Simulation summary

According to r²SCAN, PbFeO3 in I4mm has a calculated direct gap E_g^dir of 0.44 eV.
When NbSbO4 (Pna21) is measured, the band gap is 3.1 eV (powder) and the band gap is 3.12 eV (powder). According to HSE, NbSbO4 in No. 9 has a calculated direct gap E_g^dir of 3.62 eV and a calculated energy gap including spin-orbit interaction of 3.55 eV.
Experimentally, Na2SiO3 (Cmc21) has a density of 2.614 g/cm³. At the HSE level, sodium metasilicate (Na2SiO3) in No. 36 shows a calculated direct gap E_g^dir of 5.99 eV, a ρ of 2.62 g/cm^3 and an E_compound − E_competing phases of -54 meV/atom.
According to HSE, SrB2S4 in No. 9 has a calculated direct gap E_g^dir of 3.33 eV.
Experimentally, ThO2 (Fm-3m) has a band gap of 5.5 eV (approximate). At the r²SCAN level, ThO2 in Fm-3m shows a calculated direct gap E_g^dir of 4.99 eV.
According to r²SCAN, Ca3Rh(CN)3 in No. 176 has a calculated direct gap E_g^dir of 1.23 eV.
According to HSE, KAg3S2 in No. 164 has a calculated direct gap E_g^dir of 3.06 eV and a ρ of 3.97 g/cm^3.
In experiments on Sr2Ta2O7 (Cmcm), the band gap is 4.6 eV. At the HSE level, strontium pyrotantalate (Sr2Ta2O7) in No. 36 shows a calculated direct gap E_g^dir of 4.55 eV.
At the HSE level, K2CuBAs2 in C2/m shows a calculated direct gap E_g^dir of 1.92 eV.
At the HSE level, NaMnBi in No. 129 shows a calculated direct gap E_g^dir of 1.11 eV.
Measurements on CdSe (F-43m) find a band gap of 1.67 eV (zincblende). At the HSE level, sphalerite-type cadmium selenide shows a calculated direct gap E_g^dir of 1.52 eV.
According to HSE, LiAsF6·3H2O in No. 186 has a calculated direct gap E_g^dir of 6.27 eV.